Computed values

At the LDA level, ZrNi4Sn (F-43m) shows a volume of 12.9 Å³ per atom.
According to PBEsol+D3(BJ), B4P3Sb (P3m1) (+0.5% [1-100] uniaxial strain) has a volume of 12.8 Å³ per atom.
At the vdW-DF-cx level, NaCl-type scandium monoselenide shows a volume of 19.9 Å³ per atom. In experiments on ScSe (Fm-3m), the volume is 20.09 Å³/atom (diffraction).
At the PBEsol level, Ta2NbRu6Pt3 (C2/m) (under 8 GPa) shows a volume of 14.2 Å³ per atom.
At the PBEsol level, CdPbGeO4 (Pmc21) shows a volume of 13.8 Å³ per atom.
According to r2SCAN, Ba2Zn3CdO6 (C2) has a volume of 14.0 Å³ per atom.
At the HSE03 level, MAX-phase Ti2CGe (biaxial ε∥ = +1%, (10-10) plane) shows a volume of 13.3 Å³ per atom.
According to r2SCAN+SOC, PdAl3 (P21/m) has a volume of 15.3 Å³ per atom.
At the r2SCAN level, La2PdSi3 (Pmm2) (biaxial ε∥ = +1%, (001) plane) shows a volume of 22.3 Å³ per atom.
At the PET-OMAD-S (machine-learned potential) level, Ta2WRu (F-43m) shows a volume of 15.9 Å³ per atom.
At the r2SCAN level, SnZn3SSe3 (Pmm2) shows a volume of 24.9 Å³ per atom.
At the r2SCAN+D3(BJ) level, Na2CdTiO4 (I-4) shows a volume of 14.7 Å³ per atom.
At the rigid-ion Morse (force field) level, Mg2Zn3O5 (I-4m2) (biaxial ε∥ = -1%, (001) plane) shows a volume of 11.8 Å³ per atom.
At the PBEsol level, w-BN (P63mc) (-1.5% uniaxial strain along [11-20]) shows a volume of 5.8 Å³ per atom. Experiment gives unstrained BN (F-43m) a volume of 5.91 Å³/atom (diffraction).
At the PBEsol level, LiAuO2 (Cmcm) shows a volume of 12.4 Å³ per atom.
At the r2SCAN level, CsHgF (P4/nmm) shows a volume of 29.5 Å³ per atom.
According to LDA, Ti4Bi2Sb5As (Amm2) (+1.2% biaxial strain in the (010) plane) has a volume of 21.1 Å³ per atom.
At the optB88-vdW level, Cs4Ag2PAs (Amm2) shows a volume of 35.5 Å³ per atom.
According to r2SCAN+D3(BJ)-ATM, KRhS2 (P-3m1) has a volume of 20.0 Å³ per atom.
At the PET-OMAD-S (machine-learned potential) level, NaLaRuH6 (F-43m) shows a volume of 10.6 Å³ per atom.
According to PBEsol, AcRhH6 (R-3m) has a volume of 9.6 Å³ per atom.
At the HSE12s level, MgZr3 (Fmmm) shows a volume of 22.6 Å³ per atom.
At the r2SCAN+D4 level, Cd2Mg2S3Se (Pmm2) shows a volume of 24.6 Å³ per atom.
At the PBEsol level, BaSrZn4 (Imm2) shows a volume of 23.6 Å³ per atom.
According to PBEsol, MgZnP (C2/m) has a volume of 18.1 Å³ per atom.
At the LDA level, SrAu2 (Fd-3m) shows a volume of 21.7 Å³ per atom. When SrAu2 (Imma) is measured, the volume is 24.15 Å³/atom (diffraction).
According to HISS, Cu4Ni2Sn3Sb3 (R32) (+3% biaxial strain in the (11-20) plane) has a volume of 18.5 Å³ per atom.
According to rVV10, In2Ga6Se7S (P3m1) (+0.5% biaxial strain in the (0001) plane) has a volume of 26.7 Å³ per atom.
According to PBEsol, Ga5As4Sb (R3m) (under 1.5 GPa) has a volume of 23.3 Å³ per atom.
According to Tersoff (force field), germanium-III has a volume of 21.8 Å³ per atom. When it is measured, the volume is 20.45 Å³/atom (diffraction).
According to PBE0, In4GaAsSb4 (Imm2) (at 3 GPa) has a volume of 30.6 Å³ per atom.
At the SevenNet-l3i5+D3(BJ) (machine-learned potential) level, SrCaSF2 (P4/mmm) (superlattice period 2 + 2) shows a volume of 17.8 Å³ per atom.